trigonal In₃SbAs₂ (P3m1, trigonal) by GGA-PBEsol -> crystallographic density Dx 5.619 g/cm^3, mean nearest-neighbor separation 2.665 Å, cell length a 4.410 Å, unit-cell edge length c 10.81 Å, ⟨dNN⟩ (In site, 4-fold coordination) 2.703 Å
monoclinic P₃Sb (Pm, monoclinic) by GGA-PBEsol -> crystallographic density Dx 4.447 g/cm^3, mean nearest-neighbor separation 2.362 Å, cell length a 4.004 Å, b-axis length 3.686 Å, unit-cell edge length c 5.476 Å, interaxial angle β in the conventional cell 97.34 degrees
orthorhombic Sc₂O₃ (Pbcn, orthorhombic) by r²SCAN -> crystallographic density Dx 4.019 g/cm^3, mean nearest-neighbor separation 2.073 Å, cell length a 7.758 Å, b-axis length 5.346 Å, unit-cell edge length c 5.496 Å, ⟨dNN⟩ (Sc site, 6-fold coordination) 2.140 Å; vs experiment: Sc2O3 (body-centred cubic, Ia-3): density = 3.864 g/cm³
LaGe3 (Pm-3m) by GGA-PBEsol -> crystallographic density Dx 7.062 g/cm^3, mean nearest-neighbor separation 3.095 Å, cell length a 4.378 Å, ⟨dNN⟩ (Ge site, 12-fold coordination) 3.095 Å
cubic Pb₃La (Pm3̄m, cubic) by GGA-PBEsol -> crystallographic density Dx 10.87 g/cm^3, mean nearest-neighbor separation 3.451 Å, cell length a 4.880 Å, ⟨dNN⟩ (La site, 12-fold coordination) 3.451 Å; vs experiment: a = 4.905 Å
orthorhombic HfSiO₄ (Ima2, orthorhombic) by GGA-PBE -> crystallographic density Dx 2.925 g/cm^3, mean nearest-neighbor separation 1.731 Å, cell length a 5.595 Å, b-axis length 10.11 Å, ⟨dNN⟩ (Hf site, 4-fold coordination) 1.942 Å; vs experiment: HfSiO4 (hafnon, I41/amd): density = 6.97 g/cm³ (calculated from X-ray cell, synthetic)
orthorhombic Zn₂Ti₃TaSi₂ (Cmcm, orthorhombic) by GGA-PBEsol -> crystallographic density Dx 7.264 g/cm^3, mean nearest-neighbor separation 2.630 Å, cell length a 11.03 Å, b-axis length 7.749 Å, unit-cell edge length c 5.473 Å
rhombohedral SnBi₂PbO₆ (R32, rhombohedral) by GGA-PBEsol -> crystallographic density Dx 8.410 g/cm^3, mean nearest-neighbor separation 2.134 Å, cell length a 6.088 Å, unit-cell edge length c 15.50 Å, ⟨dNN⟩ (Bi site, 6-fold coordination) 2.360 Å
rhombohedral MnPbI₄ (R3̄m, rhombohedral) by PBE+D3(BJ) -> crystallographic density Dx 5.830 g/cm^3, mean nearest-neighbor separation 3.065 Å, cell length a 4.261 Å, unit-cell edge length c 41.83 Å, ⟨dNN⟩ (Mn site, 6-fold coordination) 2.926 Å
CoVN2 (R-3m) by GGA-PBE -> crystallographic density Dx 6.733 g/cm^3, mean nearest-neighbor separation 2.036 Å, cell length a 2.926 Å, unit-cell edge length c 13.76 Å, ⟨dNN⟩ (Co site, 6-fold coordination) 2.031 Å
rhombohedral YLaO₃ (R3c, rhombohedral) by GGA-PBEsol -> crystallographic density Dx 5.947 g/cm^3, mean nearest-neighbor separation 2.255 Å, cell length a 5.969 Å, unit-cell edge length c 14.98 Å, ⟨dNN⟩ (La site, 6-fold coordination) 2.449 Å
orthorhombic Al₂CuTi (Imm2, orthorhombic) by GGA-PBE -> crystallographic density Dx 4.537 g/cm^3, mean nearest-neighbor separation 2.664 Å, cell length a 2.742 Å, b-axis length 8.873 Å, unit-cell edge length c 4.975 Å, ⟨dNN⟩ (Ti site, 12-fold coordination) 2.793 Å
tetragonal SnCdO₂ (P4/nmm, tetragonal) by rev-vdW-DF2 (remark: doubtful) -> crystallographic density Dx 6.640 g/cm^3, unit-cell edge length c 8.011 Å
cubic CuCo (Pm3̄m, cubic) by GGA-PBEsol -> crystallographic density Dx 9.290 g/cm^3, mean nearest-neighbor separation 2.423 Å, cell length a 2.797 Å, shortest interatomic distance involving Cu 2.423 Å
tetragonal WRuO₅ (I4mm, tetragonal) by GGA-PBEsol -> crystallographic density Dx 5.153 g/cm^3, mean nearest-neighbor separation 1.846 Å, cell length a 5.212 Å, unit-cell edge length c 8.657 Å, ⟨dNN⟩ (Ru site, 5-fold coordination) 1.885 Å
orthorhombic Sn₂ZrHfO₈ (Cmm2, orthorhombic) by GGA-PBE -> crystallographic density Dx 6.896 g/cm^3, mean nearest-neighbor separation 2.092 Å, cell length a 6.856 Å, b-axis length 6.864 Å, unit-cell edge length c 6.499 Å, ⟨dNN⟩ (Sn site, 6-fold coordination) 2.094 Å
rhombohedral ZnPbTe₂ (R3̄m, rhombohedral) by GGA-PBE -> crystallographic density Dx 7.475 g/cm^3, mean nearest-neighbor separation 3.012 Å, cell length a 4.328 Å, unit-cell edge length c 21.68 Å, ⟨dNN⟩ (Pb site, 6-fold coordination) 3.250 Å
rhombohedral Hg₄CdS₅ (R3m, rhombohedral) by GGA-PBEsol -> crystallographic density Dx 7.034 g/cm^3, mean nearest-neighbor separation 2.543 Å, cell length a 4.158 Å, unit-cell edge length c 50.86 Å, ⟨dNN⟩ (S site, 4-fold coordination) 2.545 Å
cubic FeBa₂I₆ (Fm3̄m, cubic) by LDA -> crystallographic density Dx 6.219 g/cm^3, mean nearest-neighbor separation 2.810 Å, cell length a 10.53 Å, ⟨dNN⟩ (Ba site, 12-fold coordination) 3.722 Å
Li2AgTaO4 (P-6m2) by GGA-PBEsol -> crystallographic density Dx 5.955 g/cm^3, mean nearest-neighbor separation 1.996 Å, cell length a 3.496 Å, unit-cell edge length c 9.659 Å, ⟨dNN⟩ (Ta site, 5-fold coordination) 1.974 Å
B1 LuN by GGA-PBE -> crystallographic density Dx 11.70 g/cm^3, cell length a 4.752 Å, ⟨dNN⟩ (Lu site, 6-fold coordination) 2.376 Å; vs experiment: density = 11.6 g/cm³, a = 4.766 Å (rock-salt)
Pb3WS6 (Fm-3m) by GGA-PBE -> crystallographic density Dx 6.289 g/cm^3, mean nearest-neighbor separation 2.643 Å, cell length a 10.18 Å, average distance from the Pb site to its first coordination shell 3.428 Å
tetragonal GaSbP₂ (P4̄m2, tetragonal) by GGA-PBE -> crystallographic density Dx 4.129 g/cm^3, mean nearest-neighbor separation 2.485 Å, cell length a 3.983 Å, unit-cell edge length c 6.423 Å, ⟨dNN⟩ (Sb site, 4-fold coordination) 2.728 Å
YScGa2N4 (R-3m) by GGA-PBEsol -> crystallographic density Dx 6.171 g/cm^3, mean nearest-neighbor separation 2.207 Å, cell length a 3.175 Å, unit-cell edge length c 60.92 Å, ⟨dNN⟩ (Ga site, 6-fold coordination) 2.181 Å